First-principles data

tetragonal Zn2Cu2Y (P4/nmm, #129) was studied in DFT (r2SCAN), where its states at the Fermi level per eV per atom of its element (Y 4d) equals 1.01, its states at the Fermi level per eV per atom of its element (Cu 3d) equals 0.093 and its states at the Fermi level per eV per atom of its element (Zn 3d) equals 0.010.
Within DFT (r2SCAN), SrYAuS3 (Cmcm) is found to have a formation energy of -1.78 eV/atom.
Within DFT (r2SCAN), tetragonal SnMoTi (I4/mmm, #139) is found to have a log moment slope with log volume of 4.96 and a hydrostatic bulk modulus of 126 GPa.
Within r2SCAN+rVV10, monoclinic YCsI4 (C2/c, #15) is found to have an electrons per atom (filled shells, Cs 5p) of 6.0, a band centre from the valence band top (filled shells, Cs 5p) of -7.39 eV, an electrons per atom (filled shells, Y 4d) of 1.8, an electrons per atom (filled shells, I 5p) of 5.4 and a band centre from the valence band top (filled shells, I 5p) of -1.18 eV.
cubic ScKCs2At6 (Fm-3m, #225) was studied in r2SCAN shifted to the HSE06 gap + SOC, where its direct absorption at 589 nm equals 0.00 per μm and its efficiency of an ideal solar cell 0.5 μm thick by direct absorption equals 9.4 %.
monoclinic SnCa2SrTe4 (P2/m, #10) was studied in r2SCAN+rVV10, where its electrons per atom (filled shells, Sn 5s) equals 1.9, its band centre from the valence band top (filled shells, Sn 5s) equals -5.45 eV, its electrons per atom (filled shells, Sn 5p) equals 1.8, its electrons per atom (filled shells, Te 5s) equals 1.8, its band centre from the valence band top (filled shells, Te 5s) equals -10.32 eV and its electrons per atom (filled shells, Te 5p) equals 5.1.
Within DFT (r2SCAN), tetragonal NiCoNbB2 (I-4m2, #119) is found to have a formation energy of -0.52 eV/atom.
orthorhombic CdH2SCl2 (Cmc21, #36) was studied in r2SCAN+rVV10, where its electron effective mass equals 0.45 m_e.
orthorhombic Al2VTi3 (Cmmm, #65) was studied in DFT (r2SCAN), where its Curie temperature equals 309 K, its mean field temperature equals 397 K, its Curie Weiss temperature equals 397 K and its magnon bandwidth equals 377 meV.
Within DFT (r2SCAN), monoclinic Gd2GeO5 (P21/c, #14) is found to have an elastic constant (C46) of -20.7 GPa.
Within r2SCAN+U, monoclinic Ti3LaO7 (P21/m, #11) is found to have a field gradient Vzz (La) of 18.5 ×10²¹ V/m², a field gradient's asymmetry (La) of 0.94, a quadrupole coupling size (La) of 92.2 MHz and a highest NQR line (La) of 17.9 MHz.
tetragonal Cu6BaGe2 (P4/mmm, #123) was studied in DFT (r2SCAN), where its resistivity times mean free path along worst axis equals 32.0 ×10⁻¹⁶ Ω m².
Within DFT (r2SCAN), orthorhombic InNaSiS4 (Cmcm, #63) is found to have a volume of 23.6 Å³/atom.
Within r2SCAN+rVV10, Sb2Te (Cmcm) is found to have a unscreened plasma energy of free electrons of 7.77 eV, a least unscreened plasma energy over polarisations of 6.87 eV, a lowest plasmon of 5.45 eV, a plasmonic quality −ε1/ε2 at 633 nm of 2.6, a sunlight absorbed by an opaque piece of 11 % and a daylight through a 10 nm film of 20 %.
SrTiO3 (P21/m) was studied in r2SCAN shifted to the HSE06 gap, where its refractive index at long wavelengths equals 1.82, its electronic permittivity equals 3.31, its refractive index at 589 nm equals 1.85, its birefringence at long wavelengths equals 0.117, its birefringence at 589 nm equals 0.124 and its Abbe number equals 36. In the lab, SrTiO3 (cubic perovskite, Pm-3m) shows an electronic permittivity of 5.1 (single crystal, ellipsometry). In the lab, SrTiO3 (cubic, Pm-3m) shows a refractive index of 2.41 (298 K). In the lab, SrTiO3 (phase not stated) shows a size of the birefringence of 0.0024 (single crystal, fully 18O-substituted, approximate low-temperature maximum, under 1.40 kV/cm along [110], rotating analyzer).
tetragonal RhCrTi2 (P4/mmm, #123) was studied in DFT (r2SCAN), where its resistivity times mean free path along worst axis equals 13.8 ×10⁻¹⁶ Ω m² and its spin polarisation of current equals -34 %.
monoclinic BiSn2In3 (P21/m, #11) was studied in DFT (r2SCAN), where its states at the Fermi level per eV per atom of its element (In 5s) equals 0.10, its states at the Fermi level per eV per atom of its element (In 5p) equals 0.31, its states at the Fermi level per eV per atom of its element (Sn 5s) equals 0.070, its states at the Fermi level per eV per atom of its element (Sn 5p) equals 0.40, its states at the Fermi level per eV per atom of its element (Bi 6s) equals 0.041 and its states at the Fermi level per eV per atom of its element (Bi 6p) equals 0.44.
Pd3Zn4 (Immm) was studied in DFT (r2SCAN), where its calculated band gap equals 0.00 eV.
Within r2SCAN+rVV10, orthorhombic Rb4ClF3 (Cmmm, #65) is found to have a field gradient Vzz (Cl) of 0.55 ×10²¹ V/m², a field gradient's asymmetry (Cl) of 0.86, a quadrupole coupling size (Cl) of 1.08 MHz and a highest NQR line (Cl) of 0.604 MHz.
tetragonal Co3Zr2Mg (P4/mmm, #123) was studied in DFT (r2SCAN), where its nearest neighbours (Zr–Co) equals 2.68 Å and its nearest neighbours (Mg–Co) equals 2.77 Å.
rhombohedral Ga2SrSb2 (R-3m, #166) was studied in r2SCAN+rVV10, where its colour CIELAB (L*) equals 73, its colour CIELAB (a*) equals 0.00, its colour CIELAB (b*) equals -4 and its colour CIELAB (C*) equals 4.
Within DFT (r2SCAN), Y2RuSi2 (C2/m) is found to have a magnetisation of 0.032 T and a spin polarisation at Fermi level of 45 %.
Within DFT (r2SCAN), Zr2Se3 (C2/m) is found to have a nearest neighbours (Zr–Se) of 2.66 Å.
tetragonal In8AgMg2 (P4/mmm, #123) was studied in DFT (r2SCAN), where its reflectance (450 nm) equals 88 %, its reflectance (550 nm) equals 87 %, its reflectance (633 nm) equals 87 % and its reflectance (650 nm) equals 87 %.